DFT results

TiIrBe2 (space group Fm-3m) | r2SCAN meta-GGA | volume 11 Å^3/atom
CuNbO3 (space group C2/c) | r2SCAN meta-GGA | volume 14 Å^3/atom; vs experiment: CuNbO3 (C2/m): volume = 13.54 Å³/atom (diffraction)
YbSiO3 (space group C2/c) | r2SCAN meta-GGA | volume 13 Å^3/atom
orthorhombic zinc silicon nitride (space group Pna21) | r2SCANh | volume 10 Å^3/atom
NaGdCd10O8S4 (space group P1) | r2SCAN meta-GGA | volume 19 Å^3/atom
RbNb2W13Bi2 (space group P4/nmm) | r2SCAN+rVV10 | volume 21 Å^3/atom
Ca2ZnHfO5 (space group Pnma) | r2SCAN meta-GGA | volume 13 Å^3/atom
V3GaC (space group Cmcm) | r2SCAN meta-GGA | volume 12 Å^3/atom